Computed values

r2SCAN0 predicts that NaGdO2 (I41/amd) has a calculated bandgap of 6.10 eV.
DFT-PBE gives CaGe2O5 (P-1) (-1.5% uniaxial strain along [010]) a direction-averaged hole mass mh (harmonic mean) of 2.682 m0, a strain energy Es of 0.009 meV/atom and a uniaxial stress σ (positive in tension) of -0.122 GPa.
DFT-PBEsol predicts that NdNiPdAl3 (P63/mmc) (-0.5% biaxial strain in the (0001) plane) has a strain along the (0001) plane normal of 0.322 %.
PBE+U predicts that LiPbCoF₆ (P321, trigonal) has a ΔEf of -2.62 eV per atom.
DFT-PBEsol predicts that GdScO₃ (P3m1, trigonal) (remark: doubtful) has a me* of 2.26 m0.
PBE+D3(BJ) gives Sr₅Ge₃H (I4/mcm, tetragonal) a calculated bandgap of 0.00 eV.
PET-OMat-S (machine-learned potential) predicts that Ta₆PtAl (Pm3̄, cubic) has a lowest zone-center optical phonon frequency (negative if imaginary) of 71.13 cm⁻¹.
MACE-MPA-0 (machine-learned potential) gives NbSi₄C₅ (Imm2, orthorhombic) a volume per atom of 11.2 Å³/atom.
DFT-r2SCAN predicts that GaAl4P4As (R3m) (at 8 GPa) (remark: without LO-TO splitting) has a top zone-centre optical mode of 517 cm⁻¹.
DFT-r2SCAN predicts that TaNbAsP (Imm2, orthorhombic) (-3.6% biaxial strain in the (010) plane, other dimensions held) has a calculated bandgap of 0.00 eV.
DFT-PBEsol predicts that CdHfO3 (C2/m) has a ⟨d⟩ from the Hf site to its 6 NNs of 2.098 angstrom.
DFT-r2SCAN gives fcc Cu a N(E) within ~0.2 eV of EF of 0.285 states/eV per atom, a mean Fermi speed of 11.41 10⁵ m/s, a VRH shear modulus G of 57.83 GPa, an isotropic Young's modulus in the Voigt–Reuss–Hill (VRH) scheme of 155.3 GPa, an elastic constant C11 of 202.7 GPa and an elastic constant C12 of 145.2 GPa. Measurements on it find a shear modulus of 44 GPa (fcc), a Young's modulus of 130 GPa (fcc), a C11 of 168.4 GPa (cubic, single crystal, 298 K) and a C12 of 120.9 GPa (fcc, 300 K, electromagnetic acoustic resonance).
HSE06@PBE gives CsMgBr3 (P63/mmc) a calculated bandgap of 5.41 eV.
WC predicts that Na₄FeO₃ (Cc, monoclinic) (spins alternating (001) planes) (remark: doubtful: it includes the strain energy of another functional's geometry) has a ΔE relative to the FM-initialized calculation of -11.44 meV per Fe atom.
GFN1-xTB (tight binding) predicts that rock-salt AlAs (Fm3̄m, cubic) (+1.5% biaxial strain in the (001) plane) has a volume per atom of 17.0 Å³/atom. Experiment gives unstrained AlAs (F-43m) a volume of 22.67 Å³/atom (diffraction).
PET-OMat-S (machine-learned potential) predicts that MnReS₄ (P2/m, monoclinic) has a bulk modulus K of 96 GPa.
DFT (LDA) predicts that SbVS₄ (P6̄m2, hexagonal) (spins ferromagnetic) (remark: doubtful: it includes the strain energy of another functional's geometry) has a ΔEf of -0.43 eV per atom.
DFT-r2SCAN predicts that 3C-Ag has a bulk modulus K of 103 GPa. Experiment gives it a bulk modulus of 103.6 GPa.
PBE+D3 gives rock-salt LaSe (Fm-3m) a N(E) within ~0.2 eV of EF of 0.516 states/eV per atom and a mean Fermi speed of 8.302 10⁵ m/s.
DFT-PBE gives CdZnSeTe (Pm, monoclinic) a smallest first-neighbour distance of selenium of 2.485 angstrom and a largest Se–ligand distance in the first coordination shell of 2.689 angstrom.
DFT-PBE gives Cs₄BaBr₆ (R3̄c, rhombohedral) (+3.6% uniaxial strain along [11-20]) a volume per atom of 48.4 Å³/atom.
SevenNet-l3i5 (machine-learned potential) predicts that CaFCl (P4/nmm, tetragonal) has a ΔEf of -3.20 eV per atom.
GFN1-xTB (tight binding) predicts that CoNiSi₄ (R3̄m, rhombohedral) has a volume per atom of 14.2 Å³/atom.
MACE-MPA-0+D3(BJ) (machine-learned potential) gives delta-GaSe (+3% biaxial strain in the (0001) plane) a strain energy Es of 13.94 meV/atom and an avg. in-plane stress (+ = tension) of 2.887 GPa.
HSE06@PBE predicts that Zn₈S₇Se (P3m1, trigonal) has a calculated bandgap of 2.96 eV.
DFT (LDA) gives Hf₂CoPt₃Si₄ (C222, orthorhombic) (remark: doubtful: the smearing may have much effect on the result) a N(E) within ~0.2 eV of EF of 0.654 states/eV per atom, a spin polarization near EF of 2.34 % and a maximum site-projected spin moment of 0.189 μ_B.
PBE+U predicts that LiEuGa (P6₃mc, hexagonal) has a volume per atom of 25.1 Å³/atom.
DFT-PBE predicts that RuCu3 (Fm-3m) has a mass per unit volume of 9.536 g/cm³, a mean nearest-neighbour distance of 2.546 angstrom, a unit cell dimension a of 5.879 angstrom and a ⟨d⟩ from the Ru site to its 8 NNs of 2.546 angstrom.
DFT-PBEsol predicts that Hf3Ir (P63/mmc) (at 5 GPa) has a volume per atom of 18.4 Å³/atom.
DFT-PBEsol predicts that Ga₇Te₁₀ (R32, rhombohedral) (-2.4% uniaxial strain along [1-100]) has a volume per atom of 30.3 Å³/atom. As measured, unstrained Ga7Te10 (R32) has a volume of 31.10 Å³/atom (diffraction).
DFT-r2SCAN predicts that Cd₅S₃Se₂ (Cm, monoclinic) (+1.5% biaxial strain in the (001) plane) has a me* of 0.12 m0.
DFT-PBE predicts that RuCoSi4 (R-3m) has a unit cell dimension a of 3.749 angstrom, a c-axis lattice parameter of 20.65 angstrom, a mass per unit volume of 5.398 g/cm³ and a mean nearest-neighbour distance of 2.325 angstrom.